Calculated properties

β-CdTeO<sub>3</sub> by rev-vdW-DF2 -> volume per atom 15.0 A^3/atom; vs measured: volume = 14.95 Å³/atom (293 K, diffraction)
monoclinic ZnWO<sub>4</sub> by BLYP -> volume per atom 11.8 A^3/atom; vs measured: volume = 11.07 Å³/atom (293 K, diffraction)
Cu<sub>3</sub>SbSe<sub>4</sub> (#121) by r²SCAN-L -> volume per atom 23.0 A^3/atom; vs measured: volume = 22.59 Å³/atom (diffraction)
γ-Si<sub>3</sub>N<sub>4</sub> by r²SCAN+D4 -> volume per atom 8.2 A^3/atom; vs measured: Si3N4 (P63/m): volume = 10.40 Å³/atom (295 K, diffraction)
cubic RuSe<sub>2</sub>, r²SCAN-relaxed geometry by r²SCAN with spin-orbit coupling -> calculated band gap 0.49 eV; vs measured: optical gap = 1.0 eV (300 K, direct)
NaV2O4 (C2/c) by DFT (LDA) -> volume per atom 10.6 A^3/atom; vs measured: volume = 11.58 Å³/atom (293 K, diffraction)
CsCl-type TlBr by DFT-HSE06 -> modulus of elasticity in shear (isotropic) 8.04 GPa, aggregate Young's modulus 21.3 GPa, isotropic transverse contraction ratio 0.326, c<sub>11</sub> 37.5 GPa, c<sub>12</sub> 11.9 GPa, c<sub>13</sub> 11.9 GPa; vs measured: shear modulus = 8.8 GPa, Young's modulus = 23 GPa, Poisson's ratio = 0.33, C11 = 37.6 GPa (cubic, single crystal, 298 K), C12 = 14.8 GPa (single crystal, 293 K, ultrasonic)
PbBiO<sub>2</sub>Cl (#63) by BLYP -> volume per atom 22.0 A^3/atom; vs measured: volume = 19.49 Å³/atom (diffraction)
SrIn2As2 (P63/mmc) by r²SCANh -> calculated band gap 0.42 eV
NaYbS2 (R-3m) by r²SCAN+rVV10, corrected for spin-orbit coupling -> E<sub>form</sub> -1.95 eV per atom
EuPO4 (P21/c) by optB88-vdW -> a-axis length 6.419 Å, b-axis lattice constant 6.950 Å, c 8.109 Å, lattice angle β 126.41 deg; vs measured: b = 6.862 Å (diffraction, on the paper's own axes)
NaCl-type BaS, at the r2SCAN+rVV10 geometry by r²SCAN0 -> calculated band gap 4.01 eV; vs measured: band gap = 4.0 eV